{"compound": "Sr2LaSbO6", "space_group": "P21/c", "method": "HSE06 hybrid DFT", "theoretical band gap [eV]": 5.5}
{"compound": "lead(II) phosphate (Pb3(PO4)2)", "space_group": "C2/c", "method": "r2SCANh", "theoretical band gap [eV]": 4.6}
{"compound": "MnTiTe2", "space_group": "R-3m", "method": "r2SCAN+rVV10", "theoretical band gap [eV]": 0.1}
{"compound": "Y2RuO6", "space_group": "P2/c", "method": "r2SCAN meta-GGA", "theoretical band gap [eV]": 0.7}
{"compound": "CuFe2SnC2O4F12", "space_group": "C2/c", "method": "HSE06 hybrid DFT", "theoretical band gap [eV]": 4.5}
{"compound": "Li2NiPt6Ga3", "space_group": "I4/mmm", "method": "DFT (PBEsol)", "theoretical band gap [eV]": 0.0}
{"compound": "magnesium metaborate (MgB2O4)", "space_group": "Cmce", "method": "HSE06 hybrid DFT", "theoretical band gap [eV]": 7.5}
{"compound": "hafnium disulfide (HfS2)", "space_group": "P63/mmc", "method": "HSE06 hybrid DFT", "theoretical band gap [eV]": 0.9, "expt.": "HfS2 (P-3m1): band gap = 2.06 eV (20 K, transmittance and thermoreflectance)"}
{"compound": "Mn2Sc2SiF6", "space_group": "Fd-3m", "method": "r2SCAN+U", "theoretical band gap [eV]": 0.1}
{"compound": "Ge2N", "space_group": "P-3", "method": "r2SCAN meta-GGA", "theoretical band gap [eV]": 0.0}
{"compound": "strontium carbonate (SrCO3)", "space_group": "P63/mmc", "method": "HSE06 hybrid DFT", "theoretical band gap [eV]": 5.0}
{"compound": "Tl2RaGeTe4", "space_group": "P21/c", "method": "HSE06 hybrid DFT", "theoretical band gap [eV]": 1.6}
{"compound": "Mg2WSe5", "space_group": "Pca21", "method": "r2SCAN+rVV10", "theoretical band gap [eV]": 1.5}
{"compound": "Th2Tc3Fe", "space_group": "C2/m", "method": "r2SCAN meta-GGA", "theoretical band gap [eV]": 0.0}
{"compound": "SmBiMn2Si2O10", "space_group": "C2", "method": "HSE06 hybrid DFT", "remark": "4f levels left out", "theoretical band gap [eV]": 3.7}
{"compound": "MoMnSb2", "space_group": "P3m1", "method": "r2SCAN+rVV10", "theoretical band gap [eV]": 0.0}
{"compound": "BaSrTiF6", "space_group": "P21/c", "method": "r2SCAN+U", "theoretical band gap [eV]": 1.6}
{"compound": "zinc gallium selenide (ZnGa2Se4)", "space_group": "P-42c", "method": "HSE06 hybrid DFT", "theoretical band gap [eV]": 2.3, "expt.": "ZnGa2Se4 (phase not stated): band gap = 2.2 eV (298 K, approximate; structure uncertain)"}
{"compound": "CaMn2O4 marokite", "method": "r2SCAN+U", "theoretical band gap [eV]": 2.3}
{"compound": "Y8MnFe4Sc2GaO24", "space_group": "Cc", "method": "HSE06 hybrid DFT", "theoretical band gap [eV]": 2.7}
{"compound": "RbCr3O8", "space_group": "P-3", "method": "HSE06 hybrid DFT", "theoretical band gap [eV]": 2.9}
{"compound": "MnHfF6", "space_group": "Fm-3m", "method": "HSE06 hybrid DFT", "theoretical band gap [eV]": 6.1}
{"compound": "Sn2NI", "space_group": "C2/c", "method": "HSE06 hybrid DFT", "theoretical band gap [eV]": 0.9}
{"compound": "Al3Si4Sb3", "space_group": "C2", "method": "r2SCAN+rVV10", "theoretical band gap [eV]": 0.8}